Calculated properties

NbRe2 [P-3m1]
functional: r2SCAN
calculated band gap: 0.00 eV

chalcopyrite CuGaSe2, (001) biaxial strain, ε = -1.6%
functional: LDA
calculated band gap: 0.16 eV
experiment: unstrained CuGaSe2 (I-42d): band gap = 1.6 eV

CdZrO3 [R3c, rhombohedral], (10-10) biaxial strain, ε = +0.5%
functional: PBEsol
volume: 13.0 Å³ per atom

Sr2MgWO6 [I4/m, tetragonal], (001) biaxial strain, ε = -1.2%
functional: LDA
mean electron mass: 1.18 electron masses

TaMoN2 [P-6, hexagonal]
functional: r2SCAN
density of states within about 0.4 eV of the Fermi level: 0.429 states/eV per atom

Se [P3221, trigonal]
functional: rev-vdW-DF2
mean electron mass: 0.37 electron masses

β-brass (ZnCu)
functional: PBEsol
remark: without LO-TO splitting
top optical phonon: 210 cm⁻¹

Al [Fm-3m]
functional: LDA
volume: 15.9 Å³ per atom
experiment: volume = 16.41 Å³/atom (diffraction)

ZrNbSiGe [Pmm2, orthorhombic]
functional: r2SCAN+rVV10
density of states within about 0.2 eV of the Fermi level: 0.458 states/eV per atom

Fe3Ni2 [C2/m, monoclinic], uniaxially strained by -2.25% along [001]
functional: r2SCAN
volume: 11.2 Å³ per atom

MoMnCdAl9 [P-6m2, hexagonal]
functional: r2SCAN
density of states within about 0.4 eV of the Fermi level: 0.431 states/eV per atom
spin polarisation near the Fermi level: -12.18 %
largest spin moment on one atom: 2.666 μB

TeMo3O12 [Pm]
functional: rev-vdW-DF2
energy of formation: -1.71 eV per atom

HScO2 [Pa-3]
functional: HSE06
calculated smallest direct gap: 5.985 eV

NaLaHf2O6 [Imm2]
functional: SevenNet-0 (machine-learned potential)
remark: without LO-TO splitting
top optical phonon: 776 cm⁻¹

L12 TaRh3
functional: rev-vdW-DF2
energy of formation: -0.63 eV per atom

SnGe7 [P-43m, cubic], constrained to the SnSi7 lattice
functional: MACE-MPA-0 (machine-learned potential)
shear modulus (Hill average): 36.60 GPa
Young's modulus (Hill average): 98.81 GPa
elastic constant C11: 139.8 GPa
elastic constant C12: 94.63 GPa
elastic constant C44: 50.57 GPa
Poisson's ratio (Hill average): 0.350

W3MoSe8 [Pmm2, orthorhombic], (010) biaxial strain, ε = +1%
functional: CHGNet 0.3.0+D3(BJ) (machine-learned potential)
energy relative to the unstrained cell: 2.267 meV/atom
mean in-plane stress, positive in tension: 1.762 GPa

RuAs [Pnma, orthorhombic]
functional: PBEsol
volume: 14.9 Å³ per atom

MoWN2 [Pmm2, orthorhombic]
functional: PBEsol
density: 12.75 g/cm³
mean distance to the nearest neighbour: 2.161 Å
lattice constant a: 2.846 Å
lattice constant b: 2.854 Å
lattice constant c: 4.933 Å
mean distance from the Mo site to its 6 nearest neighbours: 2.186 Å

SbIn [Pm-3m], on the lattice of RhIn
functional: MACE-MPA-0 (machine-learned potential)
bulk modulus: 392 GPa
experiment: unstrained SbIn (zincblende, F-43m): bulk modulus = 47 GPa

AuCu3-type ThSn3 [Pm-3m]
functional: rSCAN
density of states within about 0.2 eV of the Fermi level: 0.711 states/eV per atom

InAlPSb [R3m, rhombohedral], (0001) biaxial strain, ε = +2.4%
functional: PBEsol
volume: 27.9 Å³ per atom

NbWMo [P3m1, trigonal], at 6 GPa
functional: PBEsol
calculated band gap: 0.00 eV

MnSnN2 [C2/m, monoclinic], (010) biaxial strain, ε = +0.8%
functional: PBE
lattice constant a: 5.587 Å
lattice constant b: 3.219 Å
lattice constant c: 5.659 Å
density: 6.955 g/cm³
mean distance to the nearest neighbour: 2.271 Å
shortest distance from N to its first shell of neighbours: 2.255 Å